In experiments on undoped GaN (zinc-blende, F-43m), the band gap is 3.27 eV (approximate value).
Q: What does PBE0 give for the point defect Fe(Ga) in beta-GaN (1 in 16)?
A: The calculated largest spacing between adjacent energy levels near the Fermi level is 3.549 eV, the calculated electronic gap between occupied and empty levels is 3.549 eV, the total magnetization of the cell is 5 μ_B and the largest atomic spin magnetic moment is 3.741 μ_B.

Experiment gives HfTiO4 (orthorhombic, Pbcn) an optical gap of 3.42 eV (film, as deposited, indirect allowed transition, XPS Hf:Ti 0.48:0.52, optical absorption).
Q: What does DFT (PBEsol) give for the point defect Nb(Ti) in HfTiO4 (P21212) (1 in 4)?
A: The calculated largest spacing between adjacent energy levels near the Fermi level is 2.904 eV and the calculated electronic gap between occupied and empty levels is 0.000 eV.

In the lab, undoped Si3N4 (amorphous) shows a band gap of 5.0 eV (approximate value).
Q: What does PBE+D3 give for the point defect Al(Si) in beta-Si3N4 (P63/m) (1 in 12) (remark: doubtful: the moment doesn't fit the electron count, so bands are partly filled on this k-mesh)?
A: The calculated largest spacing between adjacent energy levels near the Fermi level is 4.110 eV and the calculated electronic gap between occupied and empty levels is 0.000 eV.

Task: estimate the DFT (LDA) result for a neutral In interstitial in InGa2Al3N6 (P3m1) (36-atom cell).
Answer: calculated largest spacing between adjacent energy levels near the Fermi level 0.683 eV and calculated electronic gap between occupied and empty levels 0.000 eV

Q: What does HSE06@PBE give for a sheet of Bi3SbTe6?
A: The calculated largest spacing between adjacent energy levels near the Fermi level is 1.237 eV and the calculated electronic gap between occupied and empty levels is 1.237 eV.

Q: What does HSE06@PBE give for the neutral point defect Vac(O) (next to 3 Ga and 1 Mg) in inverse spinel MgGa2O4 (Imma) (28-atom cell)?
A: The calculated largest spacing between adjacent energy levels near the Fermi level is 2.301 eV and the calculated electronic gap between occupied and empty levels is 2.301 eV.

In the lab, unstrained ZnO (phase not stated) shows a band gap of 3.37 eV (direct, bulk, approximate).
Task: estimate the DFT (PBE) result for ZnO (R3m) (under +1% of biaxial strain in the (111) plane).
Answer: calculated largest spacing between adjacent energy levels near the Fermi level 0.615 eV and calculated electronic gap between occupied and empty levels 0.615 eV

Q: What does DFT (r2SCAN) give for Ge5SiN8 (R-3m)?
A: The calculated largest spacing between adjacent energy levels near the Fermi level is 2.685 eV and the calculated electronic gap between occupied and empty levels is 2.685 eV.

Q: What does HSEsol give for a neutral O interstitial in YGaAl2N4 (P3m1) (32-atom cell)?
A: The calculated largest spacing between adjacent energy levels near the Fermi level is 3.224 eV and the calculated electronic gap between occupied and empty levels is 3.224 eV.

Task: estimate the DFT (PBEsol) result for Li substituting for Mg in MgCdZnO3 (P3m1) (1 in 4).
Answer: calculated largest spacing between adjacent energy levels near the Fermi level 0.786 eV and calculated electronic gap between occupied and empty levels 0.000 eV

Q: What does hybrid DFT (HSE06) give for a neutral Sn-on-Ge antisite in SnGeO4 (Cmmm) (24-atom cell)?
A: The calculated largest spacing between adjacent energy levels near the Fermi level is 3.190 eV and the calculated electronic gap between occupied and empty levels is 3.190 eV.

Experimentally, CoSb3 (Im-3) has a band gap of 0.23 eV (skutterudite).
Task: estimate the revPBE result for CoSb3 (Im-3).
Answer: calculated largest spacing between adjacent energy levels near the Fermi level 0.234 eV and calculated electronic gap between occupied and empty levels 0.234 eV

Experiment gives Sb2Se1.5Te1.5 (alloy) an optical gap of 0.09 eV (optical properties).
Q: What does vdW-DF-cx give for Sb4Se3Te3 (Pm)?
A: The calculated largest spacing between adjacent energy levels near the Fermi level is 0.282 eV and the calculated electronic gap between occupied and empty levels is 0.282 eV.

Q: What does DFT (PBE) give for Zn2SeS (P-4m2) (under +2% of biaxial strain in the (001) plane)?
A: The calculated largest spacing between adjacent energy levels near the Fermi level is 1.833 eV and the calculated electronic gap between occupied and empty levels is 1.833 eV.

Q: What does RPBE give for Ba2HfZrO6 (P4/mmm)?
A: The calculated largest spacing between adjacent energy levels near the Fermi level is 3.294 eV and the calculated electronic gap between occupied and empty levels is 3.294 eV.

Task: estimate the HSE06@PBE result for the point defect Li(Na) in NaLuO2 (I41/amd) (1 in 8).
Answer: calculated largest spacing between adjacent energy levels near the Fermi level 5.912 eV and calculated electronic gap between occupied and empty levels 5.912 eV

Task: estimate the AM05 result for a neutral N vacancy (next to 3 Ge and 1 Sn) in SnGe4SiN8 (C2/m) (28-atom cell).
Answer: calculated largest spacing between adjacent energy levels near the Fermi level 0.459 eV and calculated electronic gap between occupied and empty levels 0.000 eV

Task: estimate the hybrid DFT (HSE06) result for SnSiGeO6 (P1).
Answer: calculated largest spacing between adjacent energy levels near the Fermi level 4.933 eV and calculated electronic gap between occupied and empty levels 4.933 eV

Q: What does HSE06@PBE give for KNaI2 (R-3m)?
A: The calculated largest spacing between adjacent energy levels near the Fermi level is 4.753 eV and the calculated electronic gap between occupied and empty levels is 4.753 eV.

Task: estimate the r²SCAN+D3(BJ) result for the point defect S(N) in AgNO2 (Imm2) (1 in 8).
Answer: calculated largest spacing between adjacent energy levels near the Fermi level 0.778 eV and calculated electronic gap between occupied and empty levels 0.778 eV

Q: What does DFT (PBEsol) give for the point defect Hf(Ti) (site 1 of 2) in MnNiTi2O6 (R3) (1 in 8) (remark: not the ground state; doubtful: the moment doesn't fit the electron count, so bands are partly filled on this k-mesh)?
A: The calculated largest spacing between adjacent energy levels near the Fermi level is 0.596 eV and the calculated electronic gap between occupied and empty levels is 0.000 eV.

Q: What does DFT (PBEsol) give for rhombohedral perovskite CsGeBr3?
A: The calculated largest spacing between adjacent energy levels near the Fermi level is 0.475 eV and the calculated electronic gap between occupied and empty levels is 0.475 eV.

Experiment gives undoped Si (4-layer polytype, P63/mmc) a band gap of 1.2 eV (optical transmission).
Q: What does DFT (PBE) give for the point defect In(Si) in 2H-Si (1 in 36)?
A: The calculated largest spacing between adjacent energy levels near the Fermi level is 0.393 eV and the calculated electronic gap between occupied and empty levels is 0.000 eV.

Task: estimate the DFT (PBE) result for the point defect Mg(Sc) (site 3 of 3) in ScAlN2 (Cm) (1 in 6).
Answer: calculated largest spacing between adjacent energy levels near the Fermi level 2.993 eV and calculated electronic gap between occupied and empty levels 0.040 eV